Computed values

Task: estimate the HSE06 result for the (010) surface of Cs₂NH₅ (space group Cm, no. 8) (t_film = 4.4 Å).
Answer: computed VBM–CBM gap 3.2 eV

Task: estimate the HISS result for the (001) surface of Nb5Ru6Pt (space group Immm) (19.0 Å film).
Answer: computed VBM–CBM gap 0.0 eV

Q: What does HSE06 give for the (0001) surface of Mg₄Pt₃ (space group R3̄m, no. 166) (t_film = 14.1 Å)?
A: The computed VBM–CBM gap is 0.0 eV.

Task: estimate the LMBJ result for BaSrGe2N4 (space group I-4).
Answer: computed VBM–CBM gap 3.8 eV

Q: What does r²SCAN give for Sc3As2S (space group Immm)?
A: The computed VBM–CBM gap is 0.0 eV.

Q: What does MS-B86bl give for the (001) surface of BaAgInP₂ (space group C2/m, no. 12) (t_film = 9.1 Å)?
A: The computed VBM–CBM gap is 0.6 eV.

Q: What does PBEsol+D3(BJ) give for Bi₄SeS₂Te₃ (space group Pm, no. 6)?
A: The computed VBM–CBM gap is 0.2 eV.

Task: estimate the HISS result for D019 Ti₃Sn.
Answer: computed VBM–CBM gap 0.0 eV

Task: estimate the MGGAC result for delafossite ScAgO₂.
Answer: computed VBM–CBM gap 2.6 eV
Experiment gives it an optical gap of 3.8 eV (powder, diffuse reflectance).

Q: What does r²SCAN give for the (110) surface of TiNbRu₂ (space group P4/mmm, no. 123) (t_film = 6.5 Å)?
A: The computed VBM–CBM gap is 0.0 eV.

Task: estimate the r2SCAN+rVV10 result for La₄Fe₄Si₃Ge₅ (space group Cm, no. 8).
Answer: computed VBM–CBM gap 0.0 eV

Task: estimate the PBEsol result for the (110) surface of Pb4SSe2Te (space group P4/mmm) (15.4 Å film).
Answer: computed VBM–CBM gap 0.3 eV

Q: What does HISS give for the (001) surface of ZrSnO4 (space group C2/c) (5.7 Å film)?
A: The computed VBM–CBM gap is 4.2 eV.

Q: What does HSE06 give for the (110) surface of NbRhAu (space group I4mm) (9.5 Å film)?
A: The computed VBM–CBM gap is 0.0 eV.

Task: estimate the r²SCAN result for MgMnNi₂N (space group P4/mmm, no. 123).
Answer: computed VBM–CBM gap 0.0 eV

Q: What does HSE06 give for the (100) surface of CaBiS₂Br (space group C2/m, no. 12) (t_film = 13.2 Å)?
A: The computed VBM–CBM gap is 2.1 eV.